Calculated properties

When HgCdO2 (space group P3m1) is calculated with r2SCAN, the E_form is -0.7 eV/atom.

We ran r2SCAN on SnHfGeSiO8 (space group Cmm2) (1/1 superlattice) and found that its mh* (harmonic average over directions) is 1.551 m_0.

We ran PBEsol on YNbO4 (space group P2/c) and found that its electron effective mass is 1.78 m_0.

When Ga2InN2Sb (space group Imm2) is calculated with PW91 (remark: doubtful: it includes the strain energy of another functional's geometry), the E_form is 0.0 eV/atom.

When AlInP2 (space group P-4m2) is calculated with revPBE, the electron effective mass is 0.16 m_0.

Experiment gives PbBr2 (Pnma) a volume of 30.34 Å³/atom (diffraction). We ran PBEsol on lead dibromide (space group P42/mnm) and found that its V/N is 37 Å³/atom.

We ran SevenNet-l3i5 (machine-learned potential) on EuSrSi4 (space group I-4m2) and found that its V/N is 22 Å³/atom.

When SnZrSrBaO6 (space group Pmmm) (1/1 superlattice) is calculated with MACE-MPA-0 (machine-learned potential), the maximum phonon frequency at Γ (simulation cell) is 717.5 1/cm.

We ran PBE on InGaAl2P4 (space group P-4m2) (1 + 1 superlattice) (remark: doubtful) and found that its electron effective mass is 0.19 m_0.

We ran PBE on CuAgTi2 (space group P4mm) and found that its lattice parameter a is 3.195 angstrom, its cell length c is 6.202 angstrom, its density is 7.005 g cm⁻³, its mean nearest-neighbor separation is 2.703 angstrom and its average distance from Cu to its 14 nearest neighbors is 2.890 angstrom.

When Ca2Cs2Br3Cl3 (space group P-3m1) (2/2 superlattice) is calculated with BLYP, the electron effective mass is 0.62 m_0.

When CuTaO3 (space group R-3c) is calculated with PBEsol (remark: doubtful), the mh* (harmonic average over directions) is 3.051 m_0.

We ran HSE06 on a free-standing 2D crystal of platinum(IV) selenide (two monolayers in the same orientation, selenium above platinum) and found that its calculated VBM–CBM gap is 1.2 eV.

When AuTi (Pmma) is measured, the ordered moment is 0.15 μB (for Ti, at 2 K, by neutron diffraction, on a polycrystal). We ran LDA on AuTi (space group P-6m2) (1/1 superlattice) and found that its mean density of states in a window of roughly ±0.4 eV centred on EF is 1.320 states/eV per atom, its electron spin polarization in an energy window around EF is -0.79 % and its maximum site-projected spin moment is 0.273 Bohr magnetons.

We ran rSCAN on MoWP2Sb2 (space group Cm) and found that its mean density of states in a window of roughly ±0.4 eV centred on EF is 0.416 states/eV per atom.

When MoTiSe4 (space group P-6m2) is calculated with r2SCAN, the mean density of states in a window of roughly ±0.4 eV centred on EF is 0.280 states/eV per atom.

When a free-standing 2D crystal of molybdenum(IV) telluride (bilayer, one layer rotated by 180°, Te directly above Te) is calculated with PBEsol, the ionisation energy is 4.0 eV.

When Cu2AgNi (space group I4/mmm) is calculated with SevenNet-0 (machine-learned potential), the V/N is 13 Å³/atom.

We ran SCAN on AlTi2Sb (space group Pmmm) (remark: doubtful: it includes the strain energy of another functional's geometry) and found that its E_form is -0.4 eV/atom.

We ran PBEsol on SnGeS2 (space group Cmc21) and found that its V/N is 22 Å³/atom.

When Sn2Pd2AuCuAg2 (space group Pm) (1/1 superlattice) is calculated with PBEsol, the average distance from Cu to its 12 nearest neighbors is 2.855 angstrom and the average distance from Au to its 12 nearest neighbors is 2.918 angstrom.

When PtNiSi2 (space group Pmn21) is calculated with LDA, the mean density of states in a window of roughly ±0.4 eV centred on EF is 0.271 states/eV per atom.

When MoWS2Se2 (space group P3m1) is calculated with PBE+D3(BJ), the electron effective mass is 0.52 m_0.

We ran PET-MAD-S 1.6 (machine-learned potential) on Ge2NbSiC2Sn2 (space group P3m1) (2/2 superlattice) and found that its V/N is 19 Å³/atom.